Simulation summary

## NiGa7Al24N32 [Cm]
DFT-HSE06 results
computed VBM–CBM gap: 2.79 eV

## Pb4GeTe5 [R-3m]
DFT-HSE06 results
computed VBM–CBM gap: 0.99 eV

## BiSc7S5 [Cmcm]
r²SCAN+rVV10 results
computed VBM–CBM gap: 0.00 eV

## NbGa3 [Pm-3m]
DFT-r2SCAN results
computed VBM–CBM gap: 0.00 eV

## Hf6GaSb2 [P-62m]
DFT-PBEsol results
computed VBM–CBM gap: 0.00 eV

## orthorhombic barium indate
DFT-HSE06 results
computed VBM–CBM gap: 2.29 eV
measured: optical gap 2.94 eV (at an unstated temperature, by diffuse reflectance spectroscopy, on a polycrystal)

## KCu3S2 [C2/m]
DFT-HSE06 results
computed VBM–CBM gap: 1.56 eV
measured: band gap 1.46 eV (powder, UV-vis absorption)

## Ca2Ga2O5 [Ima2]
DFT-HSE06 results
computed VBM–CBM gap: 4.02 eV

## La2MgO2Se2 [P-4m2]
DD-r²SCANH with spin-orbit coupling results
computed VBM–CBM gap: 4.21 eV

## BaC2O4·H2O [C2/m]
DFT-HSE06 results
computed VBM–CBM gap: 4.92 eV

## trirutile magnesium tantalate
DFT-HSE06 results
computed VBM–CBM gap: 4.44 eV
measured: optical gap 4.28 eV (at an unstated temperature, from the absorption edge in transmission, on a single crystal)

## InGa2Sb3 [Cc]
DFT-HSE06 results
computed VBM–CBM gap: 0.65 eV

## ScAl7N8 [Cm]
DFT-HSE06 results
computed VBM–CBM gap: 5.36 eV

## AcSeBr [P21/c]
DFT-HSE06 results
computed VBM–CBM gap: 3.84 eV

## Sr4TiN4 [P-1]
G0W0 with spin-orbit coupling results
computed VBM–CBM gap: 1.98 eV

## Rb2Pb4O7 [P-1]
DFT-HSE06 results
computed VBM–CBM gap: 1.92 eV